Simulation summary

Task: estimate the DFT-r2SCAN result for the (102) face of lanthanum tin oxide (LaSnO) (space group P4/nmm).
Answer: adsorption energy of intact H2 (r²SCAN) -0.09 eV

Task: estimate the DFT-r2SCAN result for the (10-1) face of ordered AgIn0.75Ga0.25Se2O8 (space group C2/m).
Answer: surface energy γ 0.39 J m⁻²

Task: estimate the r2SCAN+rVV10 result for barium yttrium indium telluride (Ba2YInTe5) (space group Cmc2_1).
Answer: heat of formation -1.57 eV per atom

Task: estimate the DFT-r2SCAN result for the (001) face of titanium vanadium germanide (Ti4VGe3) (space group I4/mcm).
Answer: surface energy γ 1.84 J m⁻²

Q: What does DFT-r2SCAN give for AgBO2 (space group Cc)?
A: The incompressibility is 25 GPa.

Q: What does DFT-r2SCAN give for Ba3Pb2(BO3)3Br (space group C222_1)?
A: The magnetization M is 0.00 Bohr magnetons per atom.

Task: estimate the r2SCAN+rVV10 result for the (013) face of yttrium copper germanide (Y3CuGe2) (space group Pnma).
Answer: vacuum work function 3.63 eV

Task: estimate the DFT-r2SCAN result for delafossite-type CuNbN2.
Answer: volume per atom 12.4 Å³/atom

Q: What does DFT-r2SCAN give for intermetallic Hf2Co3Ni4 (space group C2)?
A: The heat of formation is -0.29 eV per atom.

Q: What does DFT-HSE06 give for Cu2CdSiTeSe3 (space group Cm)?
A: The heat of formation is -0.46 eV per atom.

Task: estimate the DFT-r2SCAN result for Ba2LuAuO4 (space group P4/mmm).
Answer: heat of formation -2.69 eV per atom

Q: What does DFT-r2SCAN give for the (111) surface of TiCo5 (space group Cmmm)?
A: The vacuum work function is 4.37 eV.

Task: estimate the HSE06+D3 result for chalcopyrite-type LiPN2.
Answer: theoretical bandgap 5.10 eV

Q: What does DFT-r2SCAN give for HfMn6GaSn5 (space group P-6m2)?
A: The magnetization M is 0.00 Bohr magnetons per atom.

Q: What does r2SCAN+rVV10 give for potassium vanadium oxide (KVO3) (space group Pbcm)?
A: The volume per atom is 15.2 Å³/atom.
Measurements on it find a volume of 15.87 Å³/atom (diffraction).

Q: What does DFT-r2SCAN give for palladium thallium arsenide (PdTl2As) (space group R3m)?
A: The ρ is 9.22 g/cm³, the energy relative to competing phases is 8 meV per atom, the E_coh is 2.97 eV per atom and the density of states at the Fermi energy is 0.24 per eV per atom.